Simulation summary

r²SCAN+rVV10 predicts that CuZn2AlTe4 (space group I-42m, #121) has an energy of formation of -0.47 eV/atom. r2SCAN predicts that Sr2NiGa5Si (space group Pmmm, #47) has an energy of formation of -0.50 eV/atom. r2SCAN gives Au7Sn2C (space group P-3, #147) a volume of 20.2 Å³/atom. HSE06 predicts that BaMgAsF (space group R-3m) has a computed least direct gap of 2.65 eV and a computed band gap with spin-orbit coupling of 2.29 eV. r²SCAN+U predicts that LaCrO3 (lanthanum chromite) (space group Pnma, #62) has a volume of 11.8 Å³/atom. Experiment gives it a volume of 11.76 Å³/atom (293 K, diffraction). r2SCAN gives KTlBiF6 (space group Pc, #7) an energy of formation of -2.52 eV/atom. the learned potential PET-OMATPES, at its own relaxed structure and not DFT's predicts that CaMnSeO4 (space group P63, #173) has a volume in a learned potential, at its own relaxed structure of 14.71 Å³ per atom, a formation energy in a learned potential, at its own relaxed structures of -1.851 eV per atom and an energy above rivals in a learned potential, at its own relaxed structures of 253 meV per atom. r2SCAN gives Cu3GaO3 (space group P-1, #2) an energy of formation of -1.02 eV/atom. the RPA on the bulk modulus (on r²SCAN's orbitals) predicts that Ti4MoNi3 (space group P4/mmm, #123) has a bulk modulus by the RPA of 159 GPa. r2SCAN predicts that a (103) slab of Ca3La12Ni5N15 (space group P2, #3) has a work function of 2.34 eV. r²SCAN+U+rVV10 gives CoInTeO5 (space group P21/m, #11) a net moment of 0.00 μB/atom. r2SCAN predicts that a (110) slab of FePdSi (space group Pnma, #62) has a surface energy of 1.63 J/m2.